First-principles data

Task: estimate the revTPSS result for Hf<sub>3</sub>Si<sub>2</sub> (P4/mbm, tetragonal) ((001)-plane biaxial strain: +0.5%).
Answer: calculated electronic band gap 0.00 eV

Task: estimate the TM result for Cu<sub>5</sub>Ag (R32, rhombohedral).
Answer: calculated electronic band gap 0.00 eV

Task: estimate the HSE06 result for In2PAs (R3m).
Answer: calculated electronic band gap 0.77 eV

Q: What does GW (G₀W₀@r2SCAN) give for Li<sub>2</sub>CsP (R-3m, rhombohedral)?
A: The calculated electronic band gap is 1.83 eV.

Task: estimate the mBJ result for zincblende BP (F-43m, cubic).
Answer: calculated electronic band gap 2.08 eV
When it is measured, the band gap is 2.0 eV (zinc blende).

Task: estimate the HSE06 result for HgCa<sub>4</sub>O<sub>5</sub> (I4/m, tetragonal).
Answer: calculated electronic band gap 2.38 eV

Q: What does optB88-vdW give for MnCr<sub>2</sub>Ti (F-43m, cubic)?
A: The calculated electronic band gap is 0.00 eV.

Task: estimate the r²SCAN result for PbGe<sub>4</sub>SSe<sub>4</sub> (R3m, rhombohedral).
Answer: calculated electronic band gap 0.66 eV

Q: What does HSE06 give for ordered Sn<sub>0.2</sub>Si<sub>0.8</sub>C (Imm2, orthorhombic)?
A: The calculated electronic band gap is 1.70 eV.

Task: estimate the HSE06 result for AlInSrTe<sub>4</sub> (P4/nbm, tetragonal).
Answer: calculated electronic band gap 1.49 eV

Q: What does r2SCAN0+SOC give for In<sub>2</sub>MgSeS<sub>3</sub> (P1, triclinic) (uniaxially strained by +2.4% along [100])?
A: The calculated electronic band gap is 3.62 eV.

Task: estimate the HISS+SOC result for SnGeC (P3m1).
Answer: calculated electronic band gap 0.00 eV

Task: estimate the r2SCAN+rVV10 result for Bi<sub>2</sub>STeCl<sub>2</sub> (P3m1, trigonal).
Answer: calculated electronic band gap 1.27 eV

Q: What does r2SCAN+rVV10 give for Al<sub>2</sub>InN<sub>3</sub> (I-4m2, tetragonal) (under biaxial strain of +1% in the (001) plane, other dimensions fixed)?
A: The calculated electronic band gap is 2.10 eV.

Task: estimate the r²SCAN result for CaGeF<sub>6</sub> (Fm-3m, cubic) (under an applied pressure of 4 GPa).
Answer: calculated electronic band gap 7.67 eV

Q: What does r²SCAN give for Ga<sub>2</sub>Co<sub>3</sub>B<sub>2</sub> (Cmmm, orthorhombic) (at the lattice parameters of Co<sub>3</sub>Al<sub>2</sub>B<sub>2</sub>)?
A: The calculated electronic band gap is 0.00 eV.

Task: estimate the HISS result for SnHg<sub>2</sub>SiP<sub>4</sub> (I-4, tetragonal).
Answer: calculated electronic band gap 1.54 eV

Q: What does HSE06 give for MgCd<sub>3</sub>S<sub>2</sub>Te<sub>2</sub> (R3m, rhombohedral)?
A: The calculated electronic band gap is 1.00 eV.

Task: estimate the HSE06 result for Mg<sub>2</sub>NaCsSbAs (Imm2, orthorhombic).
Answer: calculated electronic band gap 1.39 eV

Task: estimate the HISS result for BiTa<sub>2</sub>K<sub>3</sub>O<sub>9</sub> (P-3m1, trigonal).
Answer: calculated electronic band gap 4.27 eV

Q: What does HSE06+D3(BJ) give for CTe<sub>2</sub> (Pa-3, cubic) (under an applied pressure of 3 GPa)?
A: The calculated electronic band gap is 0.79 eV.

Q: What does HISS give for InPd<sub>2</sub>Gd (Immm, orthorhombic)?
A: The calculated electronic band gap is 0.00 eV.

Task: estimate the HSE06+D3(BJ) result for Sn<sub>2</sub>Nb<sub>3</sub>S<sub>5</sub>Se<sub>5</sub> (P3m1, trigonal).
Answer: calculated electronic band gap 0.00 eV

Task: estimate the LDA result for Al<sub>4</sub>In<sub>2</sub>N<sub>5</sub>P (P3m1, trigonal).
Answer: calculated electronic band gap 0.00 eV

Q: What does HSE06+D3(BJ) give for SiP (R3m, rhombohedral) (uniaxially strained by +2% along [1-100])?
A: The calculated electronic band gap is 0.60 eV.
Measurements on unstrained SiP (Cmc21) find a band gap of 1.71 eV.

Q: What does r2SCAN-L give for ordered Cu<sub>3</sub>Sn<sub>0.5</sub>Ge<sub>0.5</sub> (P-6m2, hexagonal)?
A: The calculated electronic band gap is 0.00 eV.

Task: estimate the HSE06 result for AlSc<sub>2</sub>N<sub>3</sub> (Immm, orthorhombic).
Answer: calculated electronic band gap 1.56 eV

Task: estimate the PBEsol result for ZnTi (P4/nmm, tetragonal).
Answer: calculated electronic band gap 0.00 eV

Task: estimate the HSE06 result for GaRu<sub>2</sub>W (Fm-3m, cubic).
Answer: calculated electronic band gap 0.00 eV

Task: estimate the HSE06 result for Ag<sub>3</sub>Na<sub>3</sub>Sb<sub>2</sub> (R-3m, rhombohedral).
Answer: calculated electronic band gap 0.73 eV

Task: estimate the HSE06 result for Ga3AlPAs3 (Pmm2).
Answer: calculated electronic band gap 1.90 eV

Task: estimate the HSE06 result for Al<sub>4</sub>P<sub>2</sub>AsSb (Amm2, orthorhombic) ((001)-plane biaxial strain: -0.75%).
Answer: calculated electronic band gap 0.97 eV